Simulation summary

| formula | symmetry | system | theory | remark | result | expt. |
|---|---|---|---|---|---|---|
| ScSb3Te6 | R-3m | - | r²SCAN+rVV10 | - | calculated band gap 0.70 eV | - |
| PbSnS2 | Pmc21 | - | r²SCAN+rVV10 | - | bulk modulus 37 GPa | - |
| UAl | Pmma | - | DFT-r2SCAN | - | formation energy -0.20 eV/atom | - |
| Ti2VIn | Cmcm | - | DFT-r2SCAN | - | formation energy -0.17 eV/atom | - |
| Tl2Re3S6 | C2/c | - | G0W0 with spin-orbit coupling | - | calculated band gap 1.88 eV | - |
| CuGa2AsSe2 | I-4m2 | temperature: 300 | DFT-HSE06 | - | lattice thermal conductivity in its best direction at 300 K by the Boltzmann equation in HSE06 9.79 W/(m K); mean lattice thermal conductivity with one isotope of each element at 300 K by the Boltzmann equation in HSE06 8.71 W/(m K); share of the heat-carrying phonons' scattering that is by four-phonon collisions at 300 K by the Boltzmann equation in HSE06 13.2 %; free path beyond which half of the heat is carried at 300 K by the Boltzmann equation in HSE06 122.7 nm; lattice thermal conductivity along a at 300 K by the Boltzmann equation in HSE06 9.79 W/(m K); lattice thermal conductivity along b at 300 K by the Boltzmann equation in HSE06 9.79 W/(m K) | - |
| BeZnGe2Sb4 | I-42m | - | HSEsol | - | volume 26.1 Å³/atom | - |
| Sc4TaN5 | I4/m | - | DFT-r2SCAN | - | bulk modulus 242 GPa | - |
| MgHgZn2Se4 | I-42m | - | AMSET without the carriers' screening of phonons (r²SCAN's bands fitted to HSE06's, with spin-orbit coupling) | - | share of polar phonons in the pure crystal's scattering of electrons at 900 K 96 %; ratio of the best axis's peak power factor with electrons at 900 K by AMSET to the worst axis's at that doping 1.1; peak power factor with electrons at 900 K by AMSET along the best axis 4.0 μW/(cm K²); conductivity with 10¹⁹ electrons per cm³ at 900 K by AMSET 83 S/cm; mobility with 10¹⁹ electrons per cm³ at 900 K by AMSET 52 cm²/(V s) | - |
| half-Heusler LiMgSb | F-43m | - | DFT-r2SCAN | - | formation energy -0.70 eV/atom | - |
| LaDyO3 | Pnma | - | r²SCAN+rVV10 | 4f moments left out | net magnetic moment 0.00 μB/atom | - |
| K2Si4O9 | P-1 | - | DFT-r2SCAN | - | volume 15.8 Å³/atom | K2Si4O9 (P63/m): volume 12.00 Å³/atom (diffraction) |
| Mn2InCr3Se8 | R-3m | - | Boltzmann equation in r²SCAN | without scattering by spins | ratio of the best direction's lattice thermal conductivity to the worst's at 300 K by the Boltzmann equation in r2SCAN 1.00; lattice thermal conductivity in its worst direction at 300 K by the Boltzmann equation in r2SCAN 6.64 W/(m K); mean lattice thermal conductivity at 300 K by the Boltzmann equation in r2SCAN 6.66 W/(m K) | - |
| olivine-type MgAl2S4 | - | - | DFT-HSE06 | - | complexity factor of the holes in HSE06 3.7; hole mass in HSE06, in the lightest direction 1.41 mₑ; hole mass in HSE06, in the heaviest direction 3.06 mₑ; least vertical distance from the holes' band to the next, near its edge, in HSE06 0.00 eV; assured complexity factor of the holes in HSE06 3.7; assured density-of-states mass of the holes in HSE06 4.18 mₑ | - |
| BaZn(BO3)F | P-6 | - | DFT-HSE06 | - | calculated least direct gap 6.10 eV | - |
| Ag2GeTe2S | Cmc21 | - | DFT-HSE06 | - | calculated band gap 0.68 eV | - |